## Cs3CuF5 (space group P4/mbm)
PBE results
mean atomic volume: 23.9 Å³ per atom

## W7Mo intermetallic (space group No. 115)
r2SCAN results
mean atomic volume: 16.2 Å³ per atom

## potassium lanthanum titanium oxide (KLaTi2O6) (space group No. 123)
LDA results
mean atomic volume: 11.5 Å³ per atom

## tetragonal WSi2 (space group No. 139)
revPBE results
mean atomic volume: 13.8 Å³ per atom
measured: volume 13.48 Å³/atom (diffraction)